Simulation summary

Within hybrid DFT (HSE06), chalcopyrite AgFeSe2 [I-42d] is found to have a calculated energy band gap of 1.69 eV. Experiment gives AgFeSe2 (I-42d) a band gap of 0.23 eV (chalcopyrite).

Mn2O3(OH) [Cc] was studied in r2SCAN+U, where its E_f equals -1.73 eV per atom.

Within DFT (PBE), Fe5Rh9Sn5 [No. 82] is found to have a volumetric mass density of 10.00 g/cc, an energy above the lowest-energy combination of other phases of 42 meV atom⁻¹, a cohesive energy of the solid of 5.08 eV per atom and a density of states at the Fermi energy of 0.63 per eV per atom.

CaSnN2 [No. 33] was studied in evGW0 from r2SCAN, where its Eg^dir (evGW₀) equals 2.74 eV. Experimentally, CaSnN2 (R-3m) has a band gap of 2.3 eV (UV-vis diffuse reflectance).

Al2Se3 [No. 9] was studied in HSEsol, where its calculated smallest valence-to-conduction band separation at the same k-point equals 2.87 eV and its volumetric mass density equals 3.94 g/cc. Experiment gives Al2Se3 (defect wurtzite, P63mc) a band gap of 3.1 eV (300 K). Experiment gives Al2Se3 (α) a density of 3.91 g/cm³.

Within hybrid DFT (HSE06), LiMn2CuP2 [P-4m2] is found to have a net magnetic moment μ of 0.00 μB per atom.

RbLiMnO3 [Cmcm] was studied in r2SCAN+U, where its net magnetic moment μ equals 0.00 μB per atom.

TlBa2RuO6 [No. 12] was studied in DFT (r2SCAN), where its volume equals 14.5 Å³ per atom.

TcMnAs [P-62m] was studied in DFT (r2SCAN), where its E_f equals -0.30 eV per atom.

Within DFT (PBE), VO(SO4) [P4/n] is found to have a volume of 14.1 Å³ per atom. In experiments on VO(SO4) (Pnma), the volume is 11.70 Å³/atom (292 K, diffraction).

CaSn2P2 [No. 194] was studied in DFT (r2SCAN), where its volumetric mass density equals 3.77 g/cc and its cohesive energy of the solid equals 3.63 eV per atom.

Within hybrid DFT (HSE06), Sr2Ga2B2O5(BO3)2 [No. 2] is found to have a calculated energy band gap of 6.11 eV.

Within r2SCAN+U+rVV10, Rb2Mo2OBr6 [No. 139] is found to have a volume of 31.5 Å³ per atom.

Within DFT (PBE), LuBiO4 [No. 15] is found to have an E_f of -1.95 eV per atom.

Na5AuI4 [I4/mmm] was studied in DFT (r2SCAN), where its E_f equals -1.20 eV per atom.

Within r2SCAN+rVV10, W2Te3Se [No. 160] is found to have a calculated monolayer Eg,dir − Eg of 0.00 eV, a monolayer ionization potential of 4.93 eV, a vacuum level difference across the freestanding monolayer of 0.00 eV, a calculated band gap shift of the free-standing single layer relative to the bulk of 0.15 eV and a total magnetic moment per area of an isolated single layer of 0 μB per nm².

Tl2PtO2 [No. 72] was studied in r2SCAN+rVV10, where its net magnetic moment μ equals 0.00 μB per atom.

Within DFT (PBE), PdAsS [No. 198] is found to have a net magnetic moment μ of 0.00 μB per atom.

Mn3B10 [C2/m] was studied in DFT (r2SCAN), where its max. atomic moment equals 0.78 μ_B, its saturation magnetization equals 0.00 T, its magnitude of the spin polarisation of the Fermi-level density of states equals 0.0 % and its E(lowest non-FM order) − E(FM) equals -13 meV per magnetic atom.

NaBF4 [No. 121] was studied in hybrid DFT (HSE06), where its net magnetic moment μ equals 0.00 μB per atom.

UGeP [No. 129] was studied in DFT (r2SCAN) (remark: the crystal is unstable), where its −ΔE_rxn with H2O(s) equals 3.57 eV per molecule.

Within r2SCAN+U, MnRuF7 [P3m1] is found to have an E_f of -2.26 eV per atom.

Within DFT (r2SCAN), NiPdP4 [P21/c] is found to have an E_f of -0.39 eV per atom.

Au3In [No. 166] was studied in DFT (r2SCAN), where its volumetric mass density equals 15.94 g/cc, its energy above the lowest-energy combination of other phases equals 7 meV atom⁻¹, its cohesive energy of the solid equals 3.30 eV per atom and its density of states at the Fermi energy equals 0.31 per eV per atom.

Within DFT (r2SCAN), Li2PtAl [F-43m] is found to have a volumetric mass density of 7.21 g/cc, a cohesive energy of the solid of 3.83 eV per atom and a density of states at the Fermi energy of 0.33 per eV per atom.

HfNbTe [No. 129] (at: X) was studied in r2SCAN+D4, harmonic, where its r2SCAN-calculated lowest optical vibrational frequency at Γ (minus sign for imaginary modes) equals 28 cm^-1, its highest optical phonon frequency at the Gamma point calculated with r2SCAN without LO/TO splitting equals 238 cm^-1, its lowest wavenumber of the cell-doubling phonons calculated with r2SCAN (negative if imaginary) equals 14 cm^-1, its largest imaginary phonon frequency (r2SCAN, given as negative, 0 if none) equals 0 cm^-1, its highest lattice vibrational frequency from the r2SCAN meta-GGA equals 240 cm^-1 and its r²SCAN mean phonon frequency equals 130 cm^-1.

Within r2SCAN+U, Mn2MoCl6 [No. 58] is found to have a volumetric mass density of 3.21 g/cc and an energy above the lowest-energy combination of other phases of 89 meV atom⁻¹.

manganite (MnO(OH)) was studied in PBEsol+U+V (U and V by linear response), where its Eg (PBEsol+U+V) equals 2.43 eV.

BeP2O4F4 [I-42d] was studied in r2SCAN+rVV10, where its net magnetic moment μ equals 0.00 μB per atom.

YAuO2 [No. 166] was studied in DFT (r2SCAN), where its net magnetic moment μ equals 0.00 μB per atom.

Within DFT (PBE), Cs2Pd2CrS4 [No. 63] is found to have a calculated energy band gap of 0.66 eV.

Tm3S4 [No. 221] was studied in DFT (PBE), where its E_f equals -1.98 eV per atom.